DFT results

## InGa2Al3P6 [P31m]
HSE03 results
calculated bandgap: 2.12 eV

## SnSe2 [I-42d], (110) surface, 10.2 Å film
GGA-PBEsol results
ionization potential: 5.91 eV

## arsenopyrite FeAsS
GGA-PBEsol results
V/N: 14.0 Å3/atom
experiment: volume 14.62 Å³/atom (diffraction)

## NbV3O8 [P2/m]
GGA-PBE results
density of states N(E) averaged over approximately EF ± 0.4 eV: 0.478 states/eV per atom
spin polarisation in the vicinity of the Fermi level: 92.22 %
highest spin magnetic moment among all atomic sites: 1.489 μB

## TbYGa4 [P6/mmm], neutral Ga vacancy, 24-atom cell
GGA-PBEsol results
remark: doubtful
density of states N(E) averaged over approximately EF ± 0.4 eV: 1.435 states/eV per atom
net spin magnetization integrated over the cell: 23.93 μB

## tetragonal SiS2, Si_i (q = 0) defect, 30-atom cell
GGA-PBE results
largest atomic shift in the host crystal: 1.007 Å

## antifluorite Mg2Ge(111) slab [Fm-3m], 11.0 Å film
rSCAN results
calculated minimum direct band gap: 1.203 eV
experiment: bulk Mg2Ge (Fm-3m): smallest direct gap 1.64 eV

## ZrPtSi [Pnma], V_Pt (q = 0) defect, 24-atom cell, from the pure elements
r2SCAN+rVV10 results
remark: doubtful: it includes the strain energy of another functional's geometry
defect formation enthalpy ΔHf: 3.33 eV

## monoclinic ZnWO4(001) slab, 10.0 Å film
RPBE results
remark: doubtful: it includes the strain energy of another functional's geometry
γ_surf: 0.50 J/m²

## MnS [R-3m], Cu_Mn defect, 1 in 14
GGA-PBEsol results
a: 3.555 Å
cell length c: 8.612 Å
average bond length at the dopant site (6 nearest neighbors): 2.469 Å
relative change in volume per atom: -1.446 %

## HfNbCN [R3m], V_Nb (q = 0) defect, 28-atom cell
DFT-LDA results
avg. 1NN radial relaxation around the defect (+ outward, − inward): 0.072 Å
largest atomic shift in the host crystal: 0.117 Å

## Te4TiGeO12 [P-1]
SevenNet-0 (machine-learned potential) results
transverse wave speed cT in a polycrystalline solid: 1.785 km/s
Debye characteristic temperature from elastic data: 231.2 K

## Sn3Ge5 [P-43m], V_Sn (q = 0) defect, 32-atom cell
GGA-PBE results
density of states N(E) averaged over approximately EF ± 0.4 eV: 0.275 states/eV per atom

## Cs2Os4O11N [P1], close pair
PET-MAD-S 1.6 (machine-learned potential) results
remark: doubtful
pairwise interaction energy ΔE_int (positive = repulsive): 0.075 eV

## CaBGeP(100) slab [P4/nmm], 4.0 Å film
MACE-MPA-0 (machine-learned potential) results
γ_surf: 0.58 J/m²

## In4TeS3, 2D slab
GGA-PBE results
calculated bandgap: 1.25 eV